Crystal; Symmetry; Case; Theory; Remark; Result; experimental value
chalcostibite copper antimony disulfide; Pnma, no. 62; -; LDA; -; average volume per atom 19.6 Å³/atom; volume = 20.69 Å³/atom (diffraction)
CrB-type strontium monosilicide; -; -; MACE-MPA-0 (machine-learned potential); without LO-TO splitting; ω_max(Γ) 292 1/cm; -
Sr2OIBr; Ima2; -; r2SCAN+SOC; -; average volume per atom 30.2 Å³/atom; -
RuGa2; I4/mmm; -; TPSS; doubtful: it includes the strain energy of another functional's geometry; E_f -0.40 eV per atom; RuGa2 (Fddd): formation enthalpy = -123 kJ/mol (give or take 0.017, by direct synthesis calorimetry)
K₂PdS₂; Immm, no. 71; -; PBEsol; -; E_f -0.95 eV per atom; -
HgPbSSe; P6₃mc, no. 186; -; r2SCAN; -; average volume per atom 32.1 Å³/atom; -
MgRhPtAu; Pmmm, no. 47; -; SCAN+rVV10; -; "DOS within ~0.2 eV of EF 0.880 states/eV per atom; mean Fermi speed 4.194 10⁵ m/s"; -
Ga₄InAs₅; I4̄m2, no. 119; -; PBEsol; -; compression modulus 66 GPa; -
MgHgBeS₃; Imm2, no. 44; -3% equibiaxial strain in (001); PBEsol; -; lowest ω_opt(Γ) (< 0 if imaginary) 29.52 1/cm; -
Sn2Sc2Te5; P-3m1; -; HSE06; -; calculated smallest valence-to-conduction band gap at the same k-point 0.864 eV; -
Ge₇Si₃; R3m, no. 160; +2.4% equibiaxial strain in (112̄0); Tersoff (force field); -; lowest ω_opt(Γ) (< 0 if imaginary) 65.23 1/cm; -
MoRe₈; I4/mmm, no. 139; -; PBEsol; without LO-TO splitting; ω_max(Γ) 211 1/cm; -